DFT results

Crystal & Space group & System & Theory & Remark & Result & experimental value \\
\hline
Pr4FeSn8 & Pmm2 & bands: pbesol & PBEsol+Gutzwiller & 4f moments left out & m*/m$_{band}$ (Gutzwiller approximation) 1.17; Sommerfeld coefficient γ per formula unit in the Gutzwiller approximation 29.8 mJ/(mol K²); r.m.s. on-site magnetic moment per Cartesian component at the largest-moment site (Gutzwiller method) 1.84 μB & - \\
Pt$_8$In & I4/mmm & - & DFT (r2SCAN) & - & density 19.73 g/cm^3; E$_{compound}$ − E$_{competing}$ phases -1 meV/atom; cohesive energy per atom 5.48 eV atom⁻¹; D(E$_F$) 1.05 per eV per atom & - \\
TiTaAlC & P-3m1 & - & PBEsol+DMFT at 600 K with a fixed double counting, paramagnetic & - & calculated paramagnetic-phase band gap from dynamical mean-field theory 0.0 eV; DMFT mass enhancement 1.05; Sommerfeld constant per formula unit calculated within DMFT 2.5 mJ/(mol K²); largest instantaneous local magnetic moment along one axis from DMFT 1.56 μB; maximum single-axis long-lived local moment of the paramagnetic phase from DMFT 0.00 μB & - \\
Fe3O4 & Cmcm & start: HSE06 & spin-polarised G0W0@HSE06 (with PBEsol+U's spin-orbit coupling added) & - & QP band gap E$_g$ (G0W0/HSE06, with SOC) 1.33 eV; conduction band edge spin splitting (HSE06+G0W0 with SOC) 0.00 eV; offset of the lowest unoccupied d level above the conduction band edge from HSE06-based G₀W₀ including spin-orbit coupling 0.00 eV & - \\
Mg14ZnGa & P-6m2 & (10-11) surface & DFT (r2SCAN) & - & γ$_{surf}$ 0.70 J/m² & - \\
Zr6Co16Ge7 & Fm-3m & - & DFT (r2SCAN) & - & volume 13.4 Å3/atom & - \\
(2 2 1)-oriented Ba$_4$GdCu$_3$O$_9$ surface & Pm-3n & - & DFT (r2SCAN) & - & γ$_{surf}$ 1.14 J/m² & - \\
VW$_3$ & Fm-3m & - & isotropic Eliashberg theory in r2SCAN & - & isotropic Eliashberg T$_c$ (r2SCAN) 0.0 K & - \\
CaNiGeN & P4/nmm & - & linear response in r2SCAN & - & electron-phonon mass enhancement parameter λ at the r2SCAN level 0.32 & - \\
MgZn$_2$P$_2$ & P-4m2 & - & DFT (r2SCAN) & - & shear elastic modulus 34 GPa; elastic modulus (E) 87 GPa & - \\
O3-NaCrO2 & R-3m & - & r2SCAN+U & - & density 4.37 g/cm^3; E$_{compound}$ − E$_{competing}$ phases -162 meV/atom & - \\
Co$_2$P$_3$O$_{10}$ & P-1 & - & r2SCAN+U+rVV10 & - & largest local moment 2.91 μB; saturation magnetization 0.00 T; min(E$_{non}$-FM) − E$_{FM}$ -13 meV per magnetic atom & - \\
cubic BAs & F-43m & - & r2SCAN's harmonic phonons, and in part a learned potential's expansion of a structure that it relaxed and DFT didn't & - & band-gap ZPR with r2SCAN phonons -90 meV; band gap renormalization at 300 K relative to the static lattice (r2SCAN phonons) -115 meV; band gap temperature coefficient near 300 K (r2SCAN phonons) -0.164 meV/K & - \\
Ag2MgSiSe4 & I-4 & - & r2SCAN, of the electrons alone, at long wavelengths & - & real part of the refractive index 2.486; n$_{max}$ − n$_{min}$ 0.075 & - \\
TiGaAl & I41/amd & - & DFT (r2SCAN) & - & density 5.14 g/cm^3; E$_{compound}$ − E$_{competing}$ phases -4 meV/atom; cohesive energy per atom 4.19 eV atom⁻¹; D(E$_F$) 0.33 per eV per atom & - \\
Ba$_3$Sr$_4$O$_7$ & Immm & - & G0W0@r2SCAN & - & calculated minimum direct gap minus fundamental gap from G0W0, excluding exciton binding 0.02 eV & - \\
Mn$_6$SiB$_2$ & Immm & - & DFT (r2SCAN) & - & E$_{form}$ -0.25 eV atom⁻¹ & - \\
BaVOF$_4$ & Fdd2 & - & r2SCAN+U & - & volume 14.3 Å3/atom & volume 14.40 Å³/atom (diffraction) \\
CsSc$_2$F$_7$ & Cmmm & - & hybrid DFT (HSE06) & - & calculated direct band gap 8.26 eV & - \\
distrontium copper trioxide (Sr$_2$CuO$_3$) & Immm & double counting: fixed, bands: pbesol, kelvin: 600 & PBEsol+DMFT at 600 K with a fixed double counting & - & magnetic-ion share of the DMFT DOS at the gap edge where that share is smaller (0 if gapless or if a wide band sets the gap) 0.00 % & - \\
EuGe3 & P63/mmc & - & DFT (r2SCAN) & - & incompressibility 49 GPa & - \\
L21 Cu$_2$MnAl & - & - & DFT (r2SCAN) & - & shear elastic modulus 54 GPa; elastic modulus (E) 142 GPa & shear modulus 50.9 GPa (300 K, Hill average of the elastic constants measured by Michelutti et al.), Young's modulus 132.2 GPa (300 K, Hill average of the elastic constants measured by Michelutti et al.) \\
CuZn2AlTe4 & I-42m & - & r2SCAN+rVV10 & - & E$_{form}$ -0.47 eV atom⁻¹ & - \\
BaZnOSe & Cmcm & - & r2SCANh & - & calculated bandgap energy 3.06 eV & - \\
V2AlC MAX phase & P63/mmc & - & DFT (r2SCAN) & - & volume 11.9 Å3/atom & - \\
Ba$_4$Ga$_3$Si & Pmm2 & NM calculation & DFT (r2SCAN) & - & shear elastic modulus 12.6 GPa; elastic modulus (E) 32.3 GPa & - \\
TiVB$_2$ & Amm2 & - & DFT (r2SCAN) & - & shear elastic modulus 215 GPa; elastic modulus (E) 500 GPa & - \\
Ta$_3$Pd$_7$Au$_2$ & I4/mmm & - & DFT (r2SCAN) & - & shear elastic modulus 84 GPa; elastic modulus (E) 224 GPa & - \\
(2 1 1)-oriented Ti$_2$ZnIn surface & P4/mmm & - & DFT-PBEsol & - & work function 4.14 eV & - \\
YCrO4 & I41/a & - & r2SCAN+U & - & shear elastic modulus 62 GPa; elastic modulus (E) 164 GPa & - \\
Gd$_3$GaO$_6$ & Cmc2$_1$ & - & hybrid DFT (HSE06) & - & calculated bandgap energy 5.28 eV & - \\
Ni$_2$Mn$_3$O$_8$ & C2/m & start: r²SCAN & spin-polarised G0W0@r2SCAN & - & energy of the lowest unoccupied d state above the CBM (G0W0 from r2SCAN) 0.00 eV & - \\